DFT results

* ZrSnSe4, sheet: DFT-PBEsol length of lattice vector a 3.708 Å, b-axis lattice constant 6.698 Å, average distance from each atom to its closest neighbor 2.685 Å, height difference Δz between the highest and lowest atoms 3.199 Å, minimum first-shell distance around Zr 2.674 Å, distance from Zr to its farthest first-shell neighbor 2.713 Å
* TiWN₂ in R-3m: DFT-PBE length of lattice vector a 3.007 Å, unit cell dimension c 15.20 Å, ρ 10.88 g/cc, average distance from each atom to its closest neighbor 2.132 Å, minimum first-shell distance around N 2.116 Å, distance from N to its farthest first-shell neighbor 2.183 Å
* BaSrMg₄Bi₄ in P-3m1, under uniaxial strain of -1.2% in the [1-100] direction: DFT-PBE length of lattice vector a 4.846 Å, unit cell dimension c 16.41 Å, ρ 5.717 g/cc, average distance from each atom to its closest neighbor 3.072 Å, minimum first-shell distance around Ba 3.579 Å, distance from Ba to its farthest first-shell neighbor 3.589 Å
* K₂BaSnO₄ in C2/m: DFT-PBEsol length of lattice vector a 12.42 Å, b-axis lattice constant 3.447 Å, unit cell dimension c 6.482 Å, ρ 4.827 g/cc, average distance from each atom to its closest neighbor 2.306 Å, β angle of the conventional unit cell 98.93 °
* GdAgSSe in I4₁md: DFT-PBEsol length of lattice vector a 5.514 Å, unit cell dimension c 11.95 Å, ρ 6.876 g/cc, average distance from each atom to its closest neighbor 2.664 Å
* Ti5Ge3 in P63/mcm: DFT-PBEsol length of lattice vector a 7.499 Å, unit cell dimension c 5.146 Å, ρ 6.059 g/cc, average distance from each atom to its closest neighbor 2.567 Å, minimum first-shell distance around Ti 2.565 Å, distance from Ti to its farthest first-shell neighbor 3.249 Å [experiment: a = 7.537, c = 5.223 Å (diffraction)]
* PbSi₃C₂Ge₂ in Cmm2: DFT-r2SCAN length of lattice vector a 6.348 Å, b-axis lattice constant 7.907 Å, unit cell dimension c 5.372 Å, ρ 5.675 g/cc, average distance from each atom to its closest neighbor 2.106 Å
* Cu₄SiCO₆ in C2, under an applied pressure of 4 GPa: DFT-PBE length of lattice vector a 5.779 Å, b-axis lattice constant 10.86 Å, unit cell dimension c 5.631 Å, ρ 3.956 g/cc, average distance from each atom to its closest neighbor 1.603 Å, minimum first-shell distance around C 1.276 Å